compound	symmetry	system	functional	remark	result	measured
β1-trinickel silicide	-	(111) in-plane biaxial strain of +3.6%, no out-of-plane cell relaxation	r2SCAN meta-GGA	-	average electron speed at the Fermi level 1.646 10⁵ m/s	-
silver (Ag)	-	-	DFT (PBE)	-	average electron speed at the Fermi level 13.88 10⁵ m/s; G<sub>Hill</sub> 27.95 GPa; polycrystalline Young's modulus (Hill) 76.13 GPa; C11 112.0 GPa; C12 81.90 GPa; C44 42.23 GPa	shear modulus 30.3 GPa (293 K, isotropic aggregate), Young's modulus 83 GPa (fcc), C11 122.2 GPa, C12 89.7 GPa (fcc, single crystal, 298 K), C44 46.1 GPa (fcc, 298 K)
cubic Ga<sub>3</sub>Y	Pm-3m	-	r2SCAN meta-GGA	doubtful	average electron speed at the Fermi level 8.037 10⁵ m/s	-
O3-lithium nickel oxide	-	-	DFT (PBEsol)	-	average electron speed at the Fermi level 1.603 10⁵ m/s; spin polarisation in the vicinity of the Fermi level 99.90 %; largest on-site spin moment 0.746 μB	-
rhombohedral Al<sub>3</sub>Ir	R-3m	[1-100] axis strained uniaxially by -2.4%	r2SCAN meta-GGA	doubtful	average electron speed at the Fermi level 6.816 10⁵ m/s	-
tetragonal zinc silicon arsenide (ZnSiAs<sub>2</sub>)	P4/mmm	-	PBE+SOC	doubtful	average electron speed at the Fermi level 9.734 10⁵ m/s	-
copper (Cu)	-	ε<sub>biax</sub> = +2% in the (001) plane	DFT (PBEsol)	-	average electron speed at the Fermi level 10.83 10⁵ m/s; strain energy per atom 2.740 meV per atom	-
L10 CuNi	P4/mmm	(100) in-plane biaxial strain of +4.5%, no out-of-plane cell relaxation	DFT (PBE)	-	average electron speed at the Fermi level 2.540 10⁵ m/s; strain energy per atom 45.49 meV per atom	-
hexagonal europium digermanide (EuGe<sub>2</sub>)	P6/mmm	(0001) in-plane biaxial strain of +3%, no out-of-plane cell relaxation	DFT-LDA	-	average electron speed at the Fermi level 3.021 10⁵ m/s; largest on-site spin moment 6.505 μB; strain energy per atom 19.03 meV per atom; mean biaxial stress (tension positive) 4.627 GPa	-
rhombohedral MgGePBi	R3m	-	PBE+D3(BJ)	-	average electron speed at the Fermi level 7.603 10⁵ m/s	-
tetragonal CeCsO<sub>2</sub>	P4/mmm	[001] axis strained uniaxially by +1%	DFT-LDA	-	average electron speed at the Fermi level 1.121 10⁵ m/s; largest on-site spin moment 0.203 μB; strain energy per atom 0.147 meV per atom; uniaxial normal stress (compression negative) 0.413 GPa	-
orthorhombic TiNbSi<sub>2</sub>	Cmmm	-	DFT (PBEsol)	doubtful	average electron speed at the Fermi level 4.145 10⁵ m/s	-
PbP	P4/mmm	-	DFT (PBE)	doubtful	average electron speed at the Fermi level 10.64 10⁵ m/s	-
tetragonal NbTiN<sub>2</sub>	P4/mmm	ε<sub>biax</sub> = +1.6% in the (110) plane	DFT-LDA	doubtful	average electron speed at the Fermi level 7.453 10⁵ m/s	-
cubic Zn<sub>2</sub>RuLi	Fm-3m	keeping the ScRuZn<sub>2</sub> lattice	r2SCAN meta-GGA	-	average electron speed at the Fermi level 4.512 10⁵ m/s	-
ZrN	P63/mmc	-	TPSS	doubtful	average electron speed at the Fermi level 4.666 10⁵ m/s	-